DFT results

crystal & space group & case & theory & result & experimental value \\
\hline
B2 HgLu & - & - & r2SCAN meta-GGA & mean atomic volume 23.7 Å³/atom & volume = 23.46 Å³/atom (diffraction) \\
MnNaO2 & No. 14 & - & r²SCAN+U & net spin moment 0.00 Bohr magnetons per atom & - \\
Al2GaP3 & No. 115 & temperature: 300, doping: 20 & r2SCAN meta-GGA & complexity factor (n-type, 10²⁰ carriers/cm³, 300 K) 3.0; best-to-worst-axis S²σ ratio at room temperature, at the electron concentration that maximises the best-axis S²σ 1.4; complexity factor (p-type, 10²⁰ carriers/cm³, 300 K) 3.8; ratio of the maximum p-type power factor along the best axis to the worst-axis power factor at the same carrier concentration and 300 K 1.8 & - \\
AlOs5Zr4 & No. 166 & - & GGA-PBE & heat of formation -0.50 eV/atom & - \\
MnF3 & No. 14 & - & r²SCAN+U & mean atomic volume 13.0 Å³/atom & MnF3 (C2/c): volume = 12.55 Å³/atom (diffraction) \\
K3CrS2F4 & P-1 & - & r²SCAN+rVV10 & heat of formation -2.37 eV/atom & - \\
NiB2O4 & C2/c & - & PBE+U & mean atomic volume 8.0 Å³/atom & - \\
K4Rb2O3 & No. 12 & - & r2SCAN meta-GGA & theoretical density 3.02 g/cc; energy relative to competing phases 6 meV/atom; E_coh 2.62 eV/atom & - \\
Be2GdSi2 & No. 139 & - & r2SCAN meta-GGA & shear modulus 35.6 GPa; elastic modulus (E) 95.5 GPa & - \\
Cr2RbF6 & No. 227 & - & GGA-PBE & mean atomic volume 16.2 Å³/atom & - \\
RuRbBrF5 & No. 11 & - & r²SCAN+rVV10 & energy relative to competing phases 28 meV/atom & - \\
TaTiCrO6 & No. 8 & - & r2SCAN meta-GGA & mean atomic volume 10.7 Å³/atom & - \\
V2LiO4 & No. 12 & - & r2SCAN meta-GGA & calculated band gap 0.00 eV & - \\
AlGaO3 & No. 155 & - & r2SCAN meta-GGA & net spin moment 0.00 Bohr magnetons per atom & - \\
Re3Te4Cl & No. 2 & - & r²SCAN+rVV10 & theoretical density 9.02 g/cc; E_coh 4.73 eV/atom & - \\
ZrYO2N & No. 185 & - & r2SCAN meta-GGA & r2SCAN electronic dielectric constant 5.06 & - \\
LiMoO2 & P-1 & - & r2SCAN meta-GGA & mean atomic volume 9.2 Å³/atom & - \\
FeCaO3 & No. 2 & - & r²SCAN+U & highest magnetic moment on any atom 3.25 Bohr magnetons; μ0M 0.00 T; FM stabilisation energy against the most favourable competing order -66 meV per magnetic atom & FeCaO3 (Pnma): ordered moment = 3.5 μB (for Fe, the larger of two Fe moments, in a spiral model, at 15 K, by neutron diffraction, on a powder) \\
Cr2KSbO6 & No. 193 & - & r2SCAN meta-GGA & mean atomic volume 15.6 Å³/atom & - \\
K2NiF4-type MgK2F4 & - & - & HSE06 hybrid DFT & calculated direct band gap 8.99 eV & - \\
Cs3NiO6 & No. 2 & - & r²SCAN+U & calculated direct band gap 0.79 eV & - \\
TaMn2CoO6 & No. 1 & - & HSE06 hybrid DFT & HSE06 band gap 1.32 eV & - \\
ZrMnLuF9 & No. 156 & - & r2SCAN meta-GGA & highest magnetic moment on any atom 4.19 Bohr magnetons; μ0M 0.27 T; FM stabilisation energy against the most favourable competing order 0.0 meV per magnetic atom & - \\
MnV3O(OH)10·H2O & No. 1 & - & r²SCAN+U+rVV10 & heat of formation -1.57 eV/atom & - \\
Pa2CeO7 & No. 166 & - & r²SCAN+U & net spin moment 0.00 Bohr magnetons per atom & - \\
TaRbB2O6 & No. 63 & - & r2SCAN meta-GGA & theoretical density 4.38 g/cc; energy relative to competing phases 67 meV/atom; E_coh 6.53 eV/atom & - \\
Na3UF8 & I4/mmm & - & r²SCAN+U & theoretical density 4.83 g/cc; energy relative to competing phases -31 meV/atom & - \\
LiKSe & No. 129 & - & r2SCAN meta-GGA & mean atomic volume 24.4 Å³/atom & volume = 24.62 Å³/atom (diffraction) \\
ZnYCsTe3 & No. 63 & - & HSE06 hybrid DFT & calculated direct band gap 2.14 eV & - \\
FeTlSe2 & No. 22 & - & r2SCAN meta-GGA & theoretical density 6.52 g/cc; energy relative to competing phases 28 meV/atom; E_coh 3.41 eV/atom & - \\
SbB3S6 & No. 146 & - & r2SCAN meta-GGA & theoretical density 1.86 g/cc; energy relative to competing phases 37 meV/atom; E_coh 4.30 eV/atom & - \\
CrCoO4 & No. 82 & - & HSE06 hybrid DFT & calculated direct band gap 2.50 eV & - \\